Simulation summary

According to HSE06, a neutral Mg vacancy (site 2 of 2) in Mg2ScSbO6 in R3 (40-atom cell) has a theoretical maximum gap around the Fermi energy of 4.466 eV, a theoretical energy separation between the highest filled and lowest empty states of 0.424 eV, a total magnetic moment per cell of 2 μ_B and a maximum atom-resolved spin moment of 0.316 μ_B. At the revTPSS level, the S_Pb^{×} defect (next to 4 S and 2 Se) in ordered PbS0.75Se0.25 in Cmmm (32-atom simulation cell) shows a theoretical maximum gap around the Fermi energy of 0.429 eV and a theoretical energy separation between the highest filled and lowest empty states of 0.429 eV. According to HSE06+D3(BJ), HgO in C2/c has a theoretical maximum gap around the Fermi energy of 2.545 eV and a theoretical energy separation between the highest filled and lowest empty states of 2.545 eV. Experimentally, HgO (montroydite, Pnma) has a band gap of 1.9 eV. According to HSE06, the V_N^{×} defect (next to 4 In) in ordered In1.5Al0.5NP in Amm2 (32-atom simulation cell) has a theoretical maximum gap around the Fermi energy of 0.306 eV and a theoretical energy separation between the highest filled and lowest empty states of 0.000 eV. According to r2SCAN0, NaSc2BiO6 in R3 (remark: doubtful) has a theoretical maximum gap around the Fermi energy of 4.284 eV. According to RS-DDH, the Bi_Te defect (site 3 of 3) in ordered Cd0.25Zn0.75Se0.25Te0.75 in R3m (substitution level 1/12) (remark: doubtful: a missing or small moment may come from starting with too little spin, or none) has a theoretical maximum gap around the Fermi energy of 0.745 eV, a theoretical energy separation between the highest filled and lowest empty states of 0.000 eV, a total magnetic moment per cell of 0.000 μ_B and a maximum atom-resolved spin moment of 0.000 μ_B. According to HSE06, the K_i^{×} defect in KHBrI in Pm (48-atom simulation cell) has a theoretical maximum gap around the Fermi energy of 4.415 eV and a maximum atom-resolved spin moment of 0.020 μ_B. At the DD-RSH-CAM level, Sb substituting for Se (4-fold site) in PbCd3Se2Te2 in Cm (1 in 8) (remark: doubtful: a missing or small moment may come from starting with too little spin, or none) shows a theoretical maximum gap around the Fermi energy of 0.660 eV, a theoretical energy separation between the highest filled and lowest empty states of 0.000 eV, a total magnetic moment per cell of 0.000 μ_B and a maximum atom-resolved spin moment of 0.000 μ_B. According to mBEEF, palmierite-type Sr3V2O8 has a theoretical maximum gap around the Fermi energy of 4.184 eV and a theoretical energy separation between the highest filled and lowest empty states of 4.184 eV. Measurements on it find an optical gap of 3.85 eV (rhombohedral, fundamental absorption boundary, optical absorption). At the HSE06 level, OsClBr3 in Cc shows a theoretical maximum gap around the Fermi energy of 0.917 eV, a theoretical energy separation between the highest filled and lowest empty states of 0.917 eV and a maximum atom-resolved spin moment of 1.501 μ_B. According to AM05, the Mg_i^{×} defect in ordered Mg0.5Zn0.5O in Pmc21 (32-atom simulation cell) has a theoretical maximum gap around the Fermi energy of 1.600 eV and a theoretical energy separation between the highest filled and lowest empty states of 1.600 eV. Measurements on Mg0.5Zn0.5O (alloy, P63mc) find a band gap of 4.5 eV (film). At the DD-r2SCANH level, the V_O^{×} defect (site 3 of 4) in CdZn6O7 in C2 (28-atom simulation cell) shows a theoretical maximum gap around the Fermi energy of 2.910 eV and a theoretical energy separation between the highest filled and lowest empty states of 2.910 eV.